Computed values

Calculations on bromellite (beryllium oxide) with HSE06 yield a theoretical bandgap energy of 9.57 eV. Experimentally, BeO (P63mc) has a band gap of 10.6 eV. Calculations on wurtzite-derived Zn2PN3 (uniaxial strain ∥ [100]: -1%) with HSE06 yield a theoretical bandgap energy of 4.18 eV. Measurements on unstrained Zn2PN3 (Cmc21) find a band gap of 4.2 eV (powder, N K-edge X-ray emission and absorption spectroscopy). With EV93, we obtain for ZrF4 in Fdd2 a theoretical bandgap energy of 6.40 eV. With DD-PBE0+SOC, we obtain for HgZn3S2Se2 in Pm a theoretical bandgap energy of 1.75 eV. Calculations on RbBiSeTe in R3m with MN12-L yield a theoretical bandgap energy of 1.40 eV. Calculations on chalcopyrite copper gallium diselenide with HSEsol yield a theoretical bandgap energy of 1.41 eV. Measurements on it find a band gap of 1.67 eV (chalcopyrite). With HSE06, we obtain for MoSi2-type Au2Al (biaxial ε_∥ = -0.5%, (001) plane) a theoretical bandgap energy of 0.00 eV. Measurements on unstrained Au2Al (phase not stated) find a band gap of 0 eV (metallic, no gap). With vdW-DF, we obtain for dolomite-type SrMgC2O6 a theoretical bandgap energy of 5.11 eV.